Computed values

| formula | symmetry | system | functional | remark | result | experiment |
|---|---|---|---|---|---|---|
| MnSe | P63/mmc | - | revPBE | not the ground state | volume 20 Å³ per atom | MnSe (P63mc): volume = 24.70 Å³/atom (diffraction) |
| HfTaNbN3 | Imm2 | at 16 gigapascals | GGA-PBEsol | - | longest distance from Hf to its first shell of neighbours 2.171 Å; change in volume -4.583 % | - |
| Zr5Al2C3 | R-3m | - | GGA-PBE | - | formation energy -0.8 eV per atom | - |
| WO3 | P-421m | - | r2SCAN meta-GGA | - | volume 14 Å³ per atom | WO3 (P21/c): volume = 13.22 Å³/atom (diffraction) |
| ScCoGa5 | P4/mmm | - | GGA-PBEsol | doubtful: it includes the strain energy of another functional's geometry | formation energy -0.5 eV per atom | - |
| Cd6SeSTe4 | P3 | under uniaxial strain of -1.2% in the [1-100] direction | Stillinger-Weber (force field) | - | volume 31 Å³ per atom | - |
| LaPt5 | P6/mmm | biaxial ε∥ = +3%, (0001) plane | GGA-PBEsol | - | volume 19 Å³ per atom | unstrained LaPt5 (P6/mmm): volume = 18.42 Å³/atom (diffraction) |
| HfTiNb2N4 | P2/m | under uniaxial strain of +0.5% in the [001] direction | GGA-PBEsol | - | density of states within about 0.2 eV of the Fermi level 0.392 states/eV per atom; energy relative to the unstrained cell 0.282 meV/atom; uniaxial stress, positive in tension 1.829 GPa | - |
| BaTl2 | P63/mmc | biaxial ε∥ = +1.5%, (0001) plane | GGA-PBE | doubtful | density of states within about 0.2 eV of the Fermi level 0.184 states/eV per atom | - |
| hexagonal close-packed Ni | - | -2.4% biaxial strain parallel to (11-20), zero out-of-plane strain | GGA-PBEsol | - | computed band gap 0.0 eV | unstrained Ni (Fm-3m): band gap = 0 eV (a metal, no gap) |
| ScGe2SbS5 | P3m1 | - | HSE06 hybrid DFT | - | computed band gap 1.1 eV | - |
| LaIr3 | R-3m | biaxial ε∥ = -0.8%, (0001) plane | GGA-PBEsol | doubtful: the average over energy may be far from the value at the Fermi level itself, and can even change the other way | density of states within about 0.4 eV of the Fermi level 0.865 states/eV per atom | - |
| Cd2ZnO3 | P-6m2 | - | r2SCAN meta-GGA | - | density 6.544 g/cm³; mean distance to the nearest neighbour 2.183 Å; lattice constant a 3.780 Å; lattice constant c 13.87 Å; mean distance from the Cd site to its 5 nearest neighbours 2.255 Å | - |
| cotunnite (PbCl2) | Pnma | +4.5% biaxial strain in the (001) plane | r2SCAN meta-GGA | - | longest distance from Pb to its first shell of neighbours 3.276 Å; strain normal to the (001) plane -3.874 % | - |
| HfZr2TiO8 | C222 | +4.5% shear strain between [010] and [100] | HSE06 hybrid DFT | - | computed band gap 4.6 eV | - |
| MgCdAlGa3Se8 | R3m | - | DFT-LDA | - | hole mass (harmonic mean over directions) 0.623 m_e | - |
| chalcopyrite CuGaS2 | I-42d | - | PBE+D3 | - | computed smallest direct gap 0.744 eV | band gap = 2.47 eV (295 K, E0(A) transition) |
| BeZnO2 | P3m1 | under uniaxial strain of -1% in the [1-100] direction | GGA-PBE | - | volume 10 Å³ per atom | - |
| BaPbF2Cl2 | R-3m | - | GGA-PBE | - | volume 27 Å³ per atom | - |
| BaSrTi2O6 | R3m | - | GGA-PBE | - | computed smallest direct gap 2.354 eV | BaSrTi2O6 (alloy, Pm-3m): smallest direct gap = 3.96 eV (film, optical transmittance) |
| Zr2PtCu | P4/mmm | - | DFT-LDA | doubtful: it includes the strain energy of another functional's geometry | formation energy -0.5 eV per atom | - |
| cubic SrTiO3 | Pm-3m | at 4.5 gigapascals | rigid-ion Morse (force field) | - | shear modulus (Hill average) 104.5 GPa; Young's modulus (Hill average) 265.0 GPa; elastic constant C11 288.8 GPa; elastic constant C12 140.8 GPa; elastic constant C44 131.7 GPa; Poisson's ratio (Hill average) 0.268 | SrTiO3 (Pm-3m) at ambient pressure: shear modulus = 112.8 GPa (pulse-echo ultrasonics at ambient conditions), Young's modulus = 285 GPa, C12 = 102.5 GPa (single crystal, 293 K, ultrasonic); SrTiO3 (cubic perovskite, Pm-3m) at ambient pressure: C11 = 317.6 GPa (single crystal, 295 K), C44 = 125 GPa (resonant ultrasound spectroscopy); SrTiO3 (perovskite, cubic, Pm-3m) at ambient pressure: Poisson's ratio = 0.226 (298 K, Hill average of single-crystal constants, ultrasonic pulse) |
| CrSBr | Pmmn | - | rVV10 | - | volume 23 Å³ per atom | - |
| rutile SnO2 | P42/mnm | biaxial ε∥ = -1%, (001) plane | rigid-ion Morse (force field) | - | energy relative to the unstrained cell 3.069 meV/atom; mean in-plane stress, positive in tension -4.185 GPa | - |
| LaLuAl2O6 | P4/mmm | at 1.5 gigapascals | HSE06@PBE | - | computed smallest direct gap 5.441 eV | - |
| ZnHgBr4 | - | atomically thin sheet, both in-plane lattice constants changed by +2.4% | GGA-PBEsol | without LO-TO splitting | highest zone-center phonon frequency 173 cm⁻¹ | - |
| RbCaHfNbO6 | F-43m | on the lattice of KCaHfNbO6 | GGA-PBEsol | - | mean distance to the nearest neighbour 2.158 Å; mean distance from the Rb site to its 12 nearest neighbours 2.850 Å | - |
| α-Ga2O3 | R-3c | -2% uniaxial strain along [0001] | r2SCAN meta-GGA | - | hole mass (harmonic mean over directions) 1.484 m_e; energy relative to the unstrained cell 3.857 meV/atom; uniaxial stress, positive in tension -6.083 GPa | - |
| Hf2N2Se | P-3m1 | - | r2SCAN meta-GGA | - | hole mass (harmonic mean over directions) 0.408 m_e; shear modulus (Hill average) 89.88 GPa; Young's modulus (Hill average) 229.6 GPa; elastic constant C11 299.1 GPa; elastic constant C12 143.3 GPa | - |
| BaCaHf2O6 | Fm-3m | - | PBEsol+U | - | shear modulus (Hill average) 101.6 GPa; Young's modulus (Hill average) 254.5 GPa; elastic constant C11 358.7 GPa; elastic constant C12 77.72 GPa; elastic constant C44 81.58 GPa | - |
| HfZr3N4 | P-6m2 | -2.25% biaxial strain parallel to (0001), zero out-of-plane strain | GGA-PBEsol | doubtful: the k-mesh, or the interpolation on it, may be too coarse | density of states within about 0.2 eV of the Fermi level 0.285 states/eV per atom | - |
| GeSi3 | P2/m | - | GGA-PBE | without LO-TO splitting | highest zone-center phonon frequency 486 cm⁻¹ | Si0.75Ge0.25 (diamond-type random alloy, Fd-3m): highest zone-centre phonon = 502 cm⁻¹ (film, 300 K, Raman scattering) |